Simulation summary

Within r²SCAN, Ni5Si3 in No. 193 is found to have a volume of 11.1 Å³ per atom.
Within r2SCAN+rVV10, GaAuZn2Te4 in No. 121 is found to have a volume of 28.8 Å³ per atom.
zinc-blende magnesium oxide was studied in HSE, where its volume equals 11.9 Å³ per atom. Experiment gives MgO (Fm-3m) a volume of 9.33 Å³/atom (diffraction).
WSi2As2P2 in No. 160 was studied in rev-vdW-DF2, where its volume equals 20.0 Å³ per atom.
Na3Bi in Fm-3m was studied in r2SCAN+rVV10, where its volume equals 26.8 Å³ per atom.
cupric oxide in No. 57 was studied in r2SCAN+U, where its volume equals 10.1 Å³ per atom. Experimentally, CuO (C2/c) has a volume of 10.13 Å³/atom (diffraction).
Within HSE, mercurous tungstate in No. 14 is found to have a volume of 17.7 Å³ per atom.
BiTe2 in No. 164 was studied in r2SCAN+D4, where its volume equals 33.4 Å³ per atom.
Within r²SCAN, NiZr2P2 in No. 194 is found to have a volume of 16.1 Å³ per atom.
Within HSEsol, TlPbMn2SeBr5 in Amm2 is found to have a volume of 27.4 Å³ per atom.
MgTe3 in No. 131 was studied in r²SCAN, where its volume equals 37.5 Å³ per atom.
Within r²SCAN, In9Cu3Se14 in No. 1 is found to have a volume of 28.1 Å³ per atom.